{"formula": "Bi₂Ge₃Te₆", "sg": "R3m", "case": "-0.75% uniaxial strain along [11-20]", "xc": "HSE06", "calculated band gap [eV]": 0.00, "experiment": "unstrained Bi2Ge3Te6 (R-3m): band gap = 0.24 eV (0 K, intrinsic conductivity against temperature)"}
{"formula": "AgAl₄Co₃", "sg": "P4/mmm", "xc": "PET-OMat-S (machine-learned potential)", "formation energy [eV per atom]": -0.47}
{"formula": "Fe₂MnPt", "sg": "Fm3̄m", "xc": "PBEsol", "magnetic moment [μB per atom]": 2.10}
{"formula": "C14H8N2", "sg": "P21", "case": "at 3 GPa", "xc": "rVV10", "remark": "doubtful: this method may have relaxed the cell to another structure than the given one", "calculated smallest direct gap [eV]": 2.335}
{"formula": "Ga₂SeTe₃Zn", "sg": "C2", "xc": "PET-OMAD-S (machine-learned potential)", "bulk modulus [GPa]": 34}
{"formula": "C₄Si₃Ta", "sg": "Amm2", "case": "at 6 GPa", "xc": "LDA", "density of states within about 0.2 eV of the Fermi level [states/eV per atom]": 0.261}
{"formula": "ClF₃Ge", "sg": "Cmc2₁", "case": "at 3 GPa", "xc": "HSE06+D3", "electron effective mass [electron masses]": 0.59}
{"formula": "Pb4SnSe2Te3", "sg": "Imm2", "case": "+3% biaxial strain in the (010) plane", "xc": "r²SCAN", "calculated smallest direct gap [eV]": 0.813}
{"formula": "fcc argon", "sg": "Fm3̄m", "case": "at 6 GPa", "xc": "rVV10", "electron effective mass [electron masses]": 0.45, "experiment": "Ar (solid, Fm-3m) at ambient pressure: electron mass = 0.45 m_e (from Wannier series of methyl iodide impurity, impurity absorption spectra)"}
{"formula": "Cu2Sc4AsPSe4", "sg": "C222", "xc": "PBEsol", "volume [Å³ per atom]": 24.4}
{"formula": "chalcopyrite ZnGeP2", "sg": "I-42d", "xc": "HSE06", "volume [Å³ per atom]": 20.1, "experiment": "volume = 20.05 Å³/atom (diffraction)"}
{"formula": "Ba₂BiSe₆Ti", "sg": "R3̄", "xc": "PET-OMat-S (machine-learned potential)", "volume [Å³ per atom]": 29.8}